DFT results

We ran RPBE on PdNi<sub>2</sub>Sn (Fm-3m, cubic) and found that its ΔH<sub>f</sub> is -0.21 eV atom⁻¹.
When AgCl (Fm-3m) is measured, the formation enthalpy is -127 kJ/mol (cubic, 293 K). When rock-salt AgCl (Fm-3m, cubic) is calculated with PET-OMAD-S (machine-learned potential), the ΔH<sub>f</sub> is -0.42 eV atom⁻¹.
We ran PET-MAD-S 1.6 (machine-learned potential) on Ca<sub>3</sub>La<sub>3</sub>Sn<sub>2</sub> (Pmmm, orthorhombic) (-1.5% (001) biaxial strain) and found that its elastic strain energy is 3.193 meV/atom and its average in-plane normal stress (+ tensile, − compressive) is -1.103 GPa.
We ran DFT (PBE) on BeSc3PS4 (P-43m) and found that its a-axis lattice constant is 5.618 angstrom, its calculated density is 2.838 g/cc and its average distance from each atom to its closest neighbor is 2.302 angstrom.
We ran DFT (PBEsol) on V2SiN2S2 (P-6m2) and found that its K<sub>0</sub> is 203 GPa.
When FeCoB<sub>2</sub> (P2<sub>1</sub>/m, monoclinic) is calculated with PET-OMat-S (machine-learned potential), the isotropic shear modulus μ (Hill approximation) is 131.1 GPa, the isotropic Young's modulus in the Voigt–Reuss–Hill (VRH) scheme is 338.5 GPa, the Poisson's ratio (Voigt–Reuss–Hill average) is 0.291, the longitudinal sound velocity v<sub>l</sub> (polycrystalline) is 7.865 km/s, the S-wave velocity of the polycrystalline material is 4.272 km/s and the Debye temperature from elastic constants is 713.0 K.
We ran MACE-MPA-0+D3(BJ) (machine-learned potential) on Mg3Zn2O5 (R-3m) and found that its wavenumber of the lowest-lying optical phonon at the Brillouin zone centre (negative if imaginary) is 97.97 cm^-1.
When RuIrNiAl<sub>3</sub> (P4mm, tetragonal) is calculated with SCAN (remark: doubtful: it includes the strain energy of another functional's geometry), the ΔH<sub>f</sub> is -0.96 eV atom⁻¹.
When WMoO<sub>6</sub> (P4cc, tetragonal) (+1% (110) biaxial strain) is calculated with PET-OMat-S (machine-learned potential), the V/N is 14.5 Å3/atom.
When InGaSe<sub>2</sub> (R3m, rhombohedral) (-0.8% (0001) biaxial strain) is calculated with DFT (LDA), the calculated E<sub>g</sub> is 0.42 eV.
As measured, ZrSe2 (P-3m1) has a smallest direct gap of 1.61 eV. We ran TASK on ZrSe2 (P42/nmc) and found that its calculated minimum direct band gap is 1.255 eV.
When WMo<sub>3</sub>S<sub>6</sub>Se<sub>2</sub> (Cm, monoclinic) (at 3 GPa) is calculated with PBE+D3(BJ), the directionally averaged hole effective mass (harmonic mean) is 0.661 mₑ.
When gamma′-Fe<sub>3</sub>NiN (uniaxial strain ε = +0.75% along [110]) is calculated with BLYP (remark: doubtful: it includes the strain energy of another functional's geometry), the elastic strain energy is -2.396 meV/atom.
We ran hybrid DFT (HSE06) on Sc2InGaSe6 (R3) (+3% biaxial strain in the (0001) plane) and found that its calculated E<sub>g</sub> is 1.40 eV.
We ran DFT (r2SCAN) on TiMoN2 (P-3m1) (on the lattice of HfMoN2) (remark: doubtful) and found that its N(E) within ~0.2 eV of E<sub>F</sub> is 0.287 states/eV per atom.
We ran DFT (r2SCAN) on Ag<sub>2</sub>MgPb (P6<sub>3</sub>/mmc, hexagonal) and found that its N(E) within ~0.2 eV of E<sub>F</sub> is 0.218 states/eV per atom.
We ran PBE+D3(BJ) on W<sub>3</sub>S<sub>5</sub>Se (Cm, monoclinic) (+2% (001) biaxial strain) and found that its a-axis lattice constant is 5.612 angstrom, its lattice parameter b is 9.720 angstrom, its lattice parameter c is 6.339 angstrom, its calculated density is 7.944 g/cc, its average distance from each atom to its closest neighbor is 2.433 angstrom and its smallest first-neighbour distance of sulfur is 2.418 angstrom.
When HfTi4Se10 (P-3m1) is calculated with optB88-vdW, the V/N is 23.0 Å3/atom.
We ran DFT (PBEsol) on PbGe3 (P3m1) and found that its wavenumber of the lowest-lying optical phonon at the Brillouin zone centre (negative if imaginary) is 25.81 cm^-1.
When Ni<sub>6</sub>BSi<sub>2</sub> (P-62m, hexagonal) (+0.5% (0001) biaxial strain) is calculated with PBE+D2, the N(E) within ~0.2 eV of E<sub>F</sub> is 0.463 states/eV per atom.
We ran DFT (PBE) on Hf<sub>3</sub>NiSi<sub>4</sub> (Pm, monoclinic) (at 7.5 GPa) and found that its N(E<sub>F</sub>) is 0.460 states/eV per atom.
When BaPdCdGa<sub>2</sub> (P4/nmm, tetragonal) is calculated with MACE-MPA-0 (machine-learned potential), the second-order elastic constant C<sub>44</sub> is 23.57 GPa.
We ran DFT (r2SCAN) on WMo (R-3m) and found that its V/N is 16.3 Å3/atom.
When LaNbO<sub>4</sub> (Pmc2<sub>1</sub>, orthorhombic) is calculated with DFT (r2SCAN), the CBM effective mass is 1.91 mₑ.
We ran mBJ on YLuScAlO<sub>6</sub> (R3, rhombohedral) (at the lattice parameters of LuInScAlO<sub>6</sub>) and found that its CBM effective mass is 2.61 mₑ.
We ran DFT (PBE) on TaNb<sub>2</sub>WC<sub>2</sub> (P3m1, trigonal) (-3% (0001) biaxial strain) and found that its V/N is 13.1 Å3/atom.
When Bi<sub>4</sub>Se<sub>3</sub>Te<sub>3</sub> (C2/m, monoclinic) is calculated with PET-OMAD-S (machine-learned potential) (remark: doubtful: it includes the strain energy of another functional's geometry), the ΔH<sub>f</sub> is -0.29 eV atom⁻¹.
When Si3N4 (P63/m) is measured, the formation enthalpy is -828 kJ/mol (powder, 298.15 K, fluorine combustion calorimetry). When beta-Si<sub>3</sub>N<sub>4</sub> is calculated with PW91 (remark: doubtful: it includes the strain energy of another functional's geometry), the ΔH<sub>f</sub> is -1.14 eV atom⁻¹.
We ran DFT (r2SCAN) on TiSi<sub>3</sub>O<sub>8</sub> (P2/m, monoclinic) (remark: doubtful) and found that its CBM effective mass is 1.20 mₑ.
When Na2LiF3 (P-3m1) (-2% biaxial strain in the (0001) plane) is calculated with DFT (PBE), the wavenumber of the lowest-lying optical phonon at the Brillouin zone centre (negative if imaginary) is 128.3 cm^-1.
When Sr2HfRuO6 (I4/m) (uniaxial [110] strain of +2.4%) is calculated with revPBE, the net magnetic moment μ is 0.20 μ_B/atom.
In the lab, BaZrO3 (Pm-3m) at ambient pressure shows a density of 6.26 g/cm³ (pycnometry). In the lab, BaZrO3 (cubic perovskite, Pm-3m) shows a = 4.195 Å (powder, undoped, XRD Rietveld refinement). When cubic BaZrO<sub>3</sub> (8 GPa, initial space group Pm-3m) is calculated with DFT (PBEsol), the a-axis lattice constant is 4.129 angstrom, the calculated density is 6.524 g/cc, the average distance from each atom to its closest neighbor is 2.235 angstrom and the smallest separation between any zirconium atom and another atom is 2.064 angstrom.